| formula | space group | case | functional | result | measured |
|---|---|---|---|---|---|
| Ti4In(010) surface | Immm, no. 71 | 7.8 Å thin film | r²SCAN | surface energy σ 1.91 J m⁻² | - |
| LaAg4In8 | C2/m, no. 12 | - | r²SCAN | formation energy per atom -0.20 eV atom⁻¹ | - |
| germanium selenide | R-3m, no. 166 | - | HSE06 | calculated smallest valence-to-conduction band gap at the same k-point 0.407 eV | GeSe (orthorhombic layered, Pnma): smallest direct gap = 1.21 eV (300 K, photoreflectance) |
| Hf5Fe2Au | I4/mcm, no. 140 | neutral hafnium-site vacancy (V_Hf) (14-fold site), calculated in a cell of 32 atoms | HSE06 | electronic density of states near the Fermi level (within about 0.4 eV) 0.599 states/eV per atom | - |
| Mo2S3Te | Pmc21 | neutral S vacancy (site 3 of 3), 24-atom cell | HSE06 | calculated widest DOS gap near the Fermi level E_F 0.622 eV; calculated gap between the highest occupied and lowest unoccupied levels 0.622 eV | - |
| TiNi2Cu | P4/mmm, no. 123 | platinum dopant on a nickel site (Pt_Ni), with 25% platinum | HSE06 | electronic density of states near the Fermi level (within about 0.4 eV) 0.292 states/eV per atom | - |
| Ca6AlFeO2 | Fm-3m, no. 225 | - | PET-OMat-S (machine-learned potential) | volume 22.9 Å3/atom | - |
| Y2Fe3Al | P6_3/mmc, no. 194 | - | PBEsol | electronic density of states near the Fermi level (within about 0.4 eV) 0.987 states/eV per atom; spin polarization P close to the Fermi level -28.63 %; maximum site-projected spin moment 1.597 μ_B | - |
| HfZrS2Se2 | P2/m, no. 10 | phosphorus dopant on a selenium site (P_Se) (next to 3 Zr), substitution level 1/8 | HSE06+D3(BJ) | calculated widest DOS gap near the Fermi level E_F 0.862 eV; calculated gap between the highest occupied and lowest unoccupied levels 0.000 eV | - |
| Cu3VS3Te | R3m, no. 160 | bismuth dopant on a tellurium site (Bi_Te), substitution level 1/4 | PBEsol | substitutional energy 1.64 eV | - |
| La6In2O | Fm-3m, no. 225 | neutral antisite lanthanum on the indium sublattice (La_In), calculated in a cell of 36 atoms | LDA | electronic density of states near the Fermi level (within about 0.4 eV) 1.276 states/eV per atom | - |
| L1₁-ordered PtCu | - | cadmium dopant on a platinum site (Cd_Pt), with 12.5% cadmium | r2SCAN+SOC | electronic density of states near the Fermi level (within about 0.4 eV) 0.479 states/eV per atom | - |